- ZrN-gated HfO2/SiO2 bilayer (2.3 nm/0.7 nm) containing 2 cap-plane Al and 3 second-plane O atoms plus 3 oxygen-plane and 4 contact-plane vacancies: drift-diffusion with the PBEsol/HSE06 barrier threshold voltage 0.0492 V
- ThUSi in P4/nmm: r2SCAN meta-GGA largest atomic moment 2.08 μB, magnetisation 0.00 T, size of the spin polarisation at Fermi level 0.0 %, lead of parallel spins over the best other order -61 meV per magnetic atom
- CsSrI3 in Cmcm: r2SCAN+rVV10 net moment 0.00 μB/atom
- MnAl12 in Im-3, (111) surface: r2SCAN meta-GGA surface energy 1.17 J/m2
- zirconium tin carbide MAX phase(10-11) surface: r2SCAN+rVV10 surface energy 2.08 J/m2
- Pd3Cu on Os(0001) at 180 °C and −2% strain: our DFT code (PBE) lowest exchange energy with the second layer 1.46 eV, CO adsorption energy -1.47 eV, M-CO stretch of atop CO 429 cm⁻¹, C-O stretch of atop CO 2057 cm⁻¹
- CeBC in C2/m: r2SCAN+rVV10 net moment 0.00 μB/atom
- Pt2I3Cl in P21: r2SCAN meta-GGA volume 33.1 Å³/atom
- CaPtBi(110) surface in F-43m: r2SCAN+rVV10 work function 3.63 eV
- Ba2Mg(BO3)2 in R-3m: a hybrid's calculation of manganese's light (HSE06 ΔSCF on r2SCAN+U's structure, scaled to measurement) energy of Mn²⁺'s emission 2.05 eV
- Ga-doped Ge (10^19.8 cm⁻³) grown at 840 °C: VASP (PBEsol with hybrid band edges) log10 of the holes per cm³ 19.80, log10 of the compensating charge per cm³ 12.27, log10 of the solubility per cm³ 20.62, supersaturation -0.518 eV
- HF with O=C(O)C(F)F as an additive (temperature 220 °C, pressure 10000 Pa): B3LYP-D3(BJ) saddle energies with OrbMol vibrations in Eyring rates (remark: the pressure is the additive's, beside 1,000 Pa of HF) helper's share of the nitride's rate 0.98, log10 of the nitride's etch rate in nm/min -1.35, log10 of the selectivity for nitride 4.98
- InP with 8×10¹⁶ cm⁻³ Cd at +0.6% strain: VASP (PBEsol) (remark: the next with an even envelope) splitting to the next level 24.7 meV
- Zn4B6O13 in I-43m: r2SCAN meta-GGA density 4.26 g/cm³, energy above competing phases -32 meV/atom, cohesive energy 5.74 eV/atom
- NbMoAs2S4 in P2/m: r2SCAN meta-GGA net moment 0.00 μB/atom
- KHf8Os6Au4 in P4/mmm: r2SCAN meta-GGA density 14.59 g/cm³, cohesive energy 6.59 eV/atom, states at Fermi level 0.284 per eV per atom
- Ra3In2O5I2 in I4/mmm: r2SCAN+rVV10 density 7.59 g/cm³, energy above competing phases 13 meV/atom, cohesive energy 4.54 eV/atom
- KY2MnO5 in Immm, V_O× defect: r2SCAN+U change of the net moment by a vacancy 0.00 μB
- 20-µm-thick zinc-blende AlGa3N4 drift layer with a doping concentration of 4×10¹⁵ cm⁻³: VASP (mBJ) breakdown voltage 4060 V, log10 of the tunnelling current at breakdown -16.2 A/cm², field at which electrons ionise 10⁴ times per cm 3.87 MV/cm, electrons' drift velocity at breakdown 0.879 10⁷ cm/s, holes' ionisation threshold 4.74 eV
- TiIr(111) surface in Cmcm: DFT (PBE) work function 4.43 eV
- ThB2 in P6/mmm, (10-10) surface: DFT (PBE) surface energy 2.10 J/m2
- Mg3Cd in P63/mmc: r2SCAN meta-GGA net moment 0.00 μB/atom
- Cs2Ag2GeS4 in P2/c: r2SCAN meta-GGA volume 29.9 Å³/atom
- Pb2OS in C2/m: r2SCAN+rVV10 energy of formation -0.93 eV/atom